DFT-r2SCAN run on La3Pt4Ge2 (space group C2/m) finished: bulk modulus K = 107 GPa
DFT-r2SCAN run on Cs8Ga11Cl (space group R-3c) finished: bulk modulus K = 14 GPa
DFT-r2SCAN run on Ca2ZnBiN (space group P4/mmm) finished: bulk modulus K = 66 GPa
DFT-r2SCAN run on LaAgGa (space group Imm2) finished: bulk modulus K = 66 GPa
DFT-r2SCAN run on BiGaRh2S6 (space group P2_1/m) finished: bulk modulus K = 60 GPa
DFT-r2SCAN run on YPd2B2C (space group I4/mmm) finished: bulk modulus K = 183 GPa
DFT-r2SCAN run on VW4Mo (space group P-3m1) finished: bulk modulus K = 293 GPa
DFT-r2SCAN run on Gd2Ti4O11 (space group C2/c) finished: bulk modulus K = 154 GPa
r2SCAN+rVV10 run on Sr3Te2S (space group P-3m1) finished: bulk modulus K = 41 GPa
DFT-r2SCAN run on ScWB4 (space group P6/mmm) finished: bulk modulus K = 263 GPa
DFT-r2SCAN run on BaSrCaMg (space group P4mm) finished: bulk modulus K = 15 GPa
DFT-r2SCAN run on Sr3Mg4Si4 (space group Immm) finished: bulk modulus K = 51 GPa
DFT-r2SCAN run on La5RhGe2 (space group Pbam) finished: bulk modulus K = 53 GPa
DFT-r2SCAN run on ZrRu2RhB (space group P4/mmm) finished: bulk modulus K = 249 GPa
DFT-r2SCAN run on Ba2RhTaO6 (space group P6_3/mmc) finished: bulk modulus K = 156 GPa
DFT-r2SCAN run on V2Ga (space group Cmcm) finished: bulk modulus K = 143 GPa
DFT-r2SCAN run on Remeika phase Gd3Co4Sn13 finished: bulk modulus K = 89 GPa
r2SCAN+rVV10 run on Y3ZnTe2 (space group Immm) finished: bulk modulus K = 63 GPa
DFT-r2SCAN run on BaSr2RhO6 (space group P2_1/c) finished: bulk modulus K = 96 GPa
DFT-r2SCAN run on (H3O)2KAlF6 (space group Pa-3) finished: bulk modulus K = 35 GPa
r2SCAN+rVV10 run on ilmenite-type TiSnO3 (space group R-3) finished: bulk modulus K = 44 GPa [measured: bulk modulus 23 GPa (synchrotron powder diffraction in a diamond anvil cell to 19 GPa)]
DFT-r2SCAN run on Cu3VSe2S2 (space group Cmm2) finished: bulk modulus K = 44 GPa
DFT-r2SCAN run on Sc4SbSe2 (space group Cmcm) finished: bulk modulus K = 81 GPa
r2SCAN+rVV10 run on ordered CaSnAs0.5P0.5 (space group P4mm) finished: bulk modulus K = 51 GPa
r2SCAN+rVV10 run on RbAuSe (space group Cmcm) finished: bulk modulus K = 19 GPa
DFT-r2SCAN run on Zr4NbC5 (space group I4/mmm) finished: bulk modulus K = 245 GPa
DFT-r2SCAN run on VPd2 (space group Immm) finished: bulk modulus K = 179 GPa
DFT-r2SCAN run on V6RhGe (space group Pm-3) finished: bulk modulus K = 213 GPa
DFT-r2SCAN run on BaHfOS2 (space group P4/mmm) finished: bulk modulus K = 100 GPa
r2SCAN+rVV10 run on CaSb2S4 (space group C2) finished: bulk modulus K = 30 GPa
DFT-r2SCAN run on RuZn2Ga (space group P21/m) finished: bulk modulus K = 146 GPa
DFT-r2SCAN run on ScNi5Sb (space group P4/mmm) finished: bulk modulus K = 150 GPa